Simulation summary

GFN1-xTB (tight binding) run on Ga3AlN4 in Pm, -2% biaxial strain in the (001) plane finished: strain energy per atom = 6.540 meV/atom, mean in-plane stress (negative in compression) = -4.192 GPa
PBEsol run on AuAgO in Cmme, no. 67, [100] axis strained by +2.4%, remaining dimensions unchanged finished: conduction-band effective mass = 0.45 m0
PET-OMat-S (machine-learned potential) run on hexagonal trisodium antimonide, same cell size and shape as Na3Bi finished: elastic stiffness c44 = 6.20 GPa, Voigt-Reuss-Hill Poisson ratio ν_VRH = 0.240, longitudinal wave velocity of the polycrystalline aggregate = 3.205 km s⁻¹, aggregate shear-wave velocity VS = 1.874 km s⁻¹, Debye temperature ΘD from the average sound velocity = 195.1 K
GW (G₀W₀@PBEsol) run on ZrS2 (zirconium disulphide) in P-3m1, no. 164 finished: calculated bandgap energy = 1.45 eV [experiment: band gap = 1.68 eV (1T)]
PBEsol run on TiSiC2 in P3m1, no. 156, uniaxially strained by -0.8% along [11-20] (remark: doubtful) finished: reciprocal of the direction-averaged inverse hole effective mass = 1.669 m0
PBEsol run on HfSiO4 (hafnium(IV) silicate) in P-6m2, no. 187, ε_biax = -2% in the (10-10) plane finished: atomic volume = 22.7 Å³/atom [experiment: unstrained HfSiO4 (I41/amd): volume = 10.73 Å³/atom (diffraction)]
PBE run on NiPdCo2Fe2 in P4/mmm, no. 123 finished: atomic volume = 12.2 Å³/atom
PBEsol run on TiHfSr2O6 in Pmm2, no. 25, ε_biax = +1.5% in the (100) plane finished: strain energy per atom = 4.980 meV/atom, mean in-plane stress (negative in compression) = 4.149 GPa
PBE run on VAlC2 in P3m1, no. 156, (0001)-plane biaxial strain: +2%, cell clamped out of plane finished: average nearest-neighbour interatomic distance = 1.968 Å, distance from aluminum to the closest atom in its first coordination shell = 1.998 Å, maximum distance from Al to its first-shell neighbors = 2.180 Å
r²SCAN+D3(BJ) run on ZrCl3 (zirconium(III) chloride) in P63/mcm, no. 193 finished: calculated bandgap energy = 0.00 eV
TPSS run on Al3ScO6 in Cm, no. 8 finished: reciprocal of the direction-averaged inverse hole effective mass = 3.731 m0
PET-MAD-S 1.6 (machine-learned potential) run on MgNa2F4 in I4/mmm, no. 139 finished: minimum optical phonon frequency ω_min at the Γ point (imaginary modes negative) = -50.73 1/cm
PBE run on Fe2Ga3Al3 in P2/m, +1% biaxial strain in the (001) plane finished: a = 6.339 Å, unit cell dimension b = 6.546 Å, c = 6.242 Å, theoretical density = 5.152 g/cm³, average nearest-neighbour interatomic distance = 2.387 Å, distance from iron to the closest atom in its first coordination shell = 2.361 Å
PBE run on InScO3 in R32, no. 155 finished: Hill shear modulus = 66.71 GPa, VRH-averaged elastic modulus E = 176.0 GPa, elastic stiffness c11 = 274.2 GPa, elastic stiffness c12 = 139.2 GPa, elastic stiffness c13 = 106.9 GPa
BLYP run on RuCo2PdGe2 in P-6m2, no. 187 finished: mean density of states in a window of roughly ±0.2 eV centred on EF = 1.225 states/eV per atom, spin polarization near the Fermi level = -44.55 %, maximum local spin moment = 0.978 μ_B
PBE run on GaFeMnAs in P21, no. 4, (010)-plane biaxial strain: +2.25%, cell clamped out of plane finished: magnetic moment per atom = 0.78 μB/atom
PBEsol run on cubic potassium zinc trifluoride finished: a = 4.052 Å, theoretical density = 4.030 g/cm³, average nearest-neighbour interatomic distance = 2.194 Å [experiment: a = 4.056 Å (cubic perovskite), density = 4.02 g/cm³ (perovskite)]
GW (G₀W₀@PBE) run on TiAsCl in P3m1, +3% biaxial strain in the (0001) plane, other dimensions held finished: calculated bandgap energy = 1.24 eV
MACE-MPA-0 (machine-learned potential) run on Zr2SSe3 in P-3m1 (remark: doubtful: it includes the strain energy of another functional's geometry) finished: E_form = -1.36 eV/atom
optB88-vdW run on elpasolite caesium lithium yttrium chloride, uniaxially strained by -1% along [110] finished: strain energy per atom = 0.345 meV/atom, uniaxial normal stress (compression negative) = -0.390 GPa
rev-vdW-DF2 run on CdSiSb2 in P4/mmm, no. 123 (remark: doubtful) finished: average vF = 9.284 10⁵ m/s
PBE run on SnF2 in P41212 finished: minimum optical phonon frequency ω_min at the Γ point (imaginary modes negative) = 31.29 1/cm, mean high-frequency relative permittivity = 3.211, static refractive index n(0) averaged over directions = 1.792, birefringence (ne − no) = 0.008
PBE run on CdHgZn2Te4 in Cm, +3% uniaxial strain along [010] (remark: doubtful: the gap is so narrow that the bands may be inverted) finished: reciprocal of the direction-averaged inverse hole effective mass = 0.078 m0
PBE run on Al2GaSb3 in I-4m2, no. 119, uniaxially strained by +0.5% along [001] finished: calculated bandgap energy = 0.78 eV
PBE run on WP2 (tungsten diphosphide) in Cmc21, no. 36, ε_biax = +1.2% in the (001) plane finished: mean density of states in a window of roughly ±0.2 eV centred on EF = 0.204 states/eV per atom, strain energy per atom = 5.136 meV/atom, mean in-plane stress (negative in compression) = 4.552 GPa
MACE-MPA-0 (machine-learned potential) run on Al3GaZn2O8 in Cm, no. 8, (010)-plane biaxial strain: -4.5%, cell clamped out of plane finished: strain energy per atom = 59.17 meV/atom, mean in-plane stress (negative in compression) = -22.46 GPa
HSE06 run on TiHfMg4O8 in P2221, no. 17 finished: calculated Eg (direct) = 5.315 eV
PBEsol run on α-copper indium selenide, ε_biax = +0.8% in the (100) plane finished: strain energy per atom = 0.486 meV/atom, mean in-plane stress (negative in compression) = 0.481 GPa
SevenNet-0 (machine-learned potential) run on Ni3Mn3AsP2 in P-6, no. 174, ε_biax = -1.2% in the (0001) plane finished: strain energy per atom = 2.693 meV/atom, mean in-plane stress (negative in compression) = -3.167 GPa
AM05 run on CoAgCaAs2 in I-4m2, no. 119, ε_biax = -1% in the (001) plane finished: magnetic moment per atom = 0.00 μB/atom
PBE run on ZB gallium monoarsenide finished: atomic volume = 24.0 Å³/atom [experiment: volume = 22.59 Å³/atom (diffraction)]
LDA run on ZnO (zinc monoxide) in P42/mmc, no. 131 finished: atomic volume = 11.5 Å³/atom [experiment: ZnO (P63mc): volume = 11.80 Å³/atom (diffraction)]